HSE06@PBE gives wurtzite GeC [P63mc, No. 186] (biaxial ε∥ = -1.5%, (0001) plane) a computed VBM–CBM gap of 3.2 eV. DFT (r2SCAN) predicts that Sr2ZrTiO6 [C2/m, No. 12] has a computed VBM–CBM gap of 3.1 eV. hybrid DFT (HSE06) gives BaSrTi2O6 [Pmm2, No. 25] a computed VBM–CBM gap of 3.7 eV. When Ba0.5Sr0.5TiO3 (alloy, Pm-3m) is measured, the optical gap is 3.05 eV (film, spin-coated at 5500 rpm on Si(100), annealed 850 C, reflectance Tauc plot). hybrid DFT (HSE06) gives InB3N2As2 [P-6m2, No. 187] a computed VBM–CBM gap of 0.0 eV. BLYP predicts that W2Ti [Cmcm, No. 63] (fixed W2Mo cell) has a computed VBM–CBM gap of 0.0 eV. CAM-B3LYP predicts that Na2PdO3 [C2/m, No. 12] has a computed VBM–CBM gap of 5.9 eV. hybrid DFT (HSE06) predicts that SrCu2O2 [I41/amd, No. 141] (biaxial ε∥ = +2%, (100) plane) has a computed VBM–CBM gap of 3.2 eV. Experiment gives SrCu2O2 (I41/amd) an optical gap of 3.34 eV (at an unstated temperature, by spectroscopic ellipsometry, on a polycrystal). hybrid DFT (HSE06) predicts that Cu2ZnGeTe4 [I-42m, No. 121] (biaxial ε∥ = +1%, (110) plane) has a computed VBM–CBM gap of 0.3 eV. DFT (r2SCAN) gives V9O17 [P-1, No. 2] (remark: doubtful: the cells may differ in a second way, such as a distortion that only some of them made, so their differences needn't come from the stated change) a computed VBM–CBM gap of 0.0 eV. TASK gives HfIrSi [P-62m, No. 189] a computed VBM–CBM gap of 0.0 eV. In the lab, HfIrSi (C37 (Co2Si type), Pnma) shows a band gap of 0 eV (a metal, no gap). r2SCAN+D3(BJ) gives NbS2 [C2/m, No. 12] a computed VBM–CBM gap of 0.0 eV. As measured, NbS2 (phase not stated) has a band gap of 0 eV (a metal, no gap). GW (G0W0@r2SCAN) gives rock-salt YN [Fm-3m] a computed VBM–CBM gap of 0.8 eV. As measured, it has a band gap of 1.5 eV. HSEsol gives Ca2HfSe4 [I4/mmm] a computed VBM–CBM gap of 0.4 eV. DFT (r2SCAN) gives C10H4Cl4N2O2 [C2/c] (at 4.5 GPa) a computed VBM–CBM gap of 2.5 eV. rev-vdW-DF2 gives C2GeSi [R3m, No. 160] ((0001) in-plane biaxial strain of -3%, no out-of-plane cell relaxation) a computed VBM–CBM gap of 0.0 eV. SG4 predicts that PdHF6 [C2/m, No. 12] ((001) in-plane biaxial strain of +1.5%, no out-of-plane cell relaxation) has a computed VBM–CBM gap of 0.0 eV.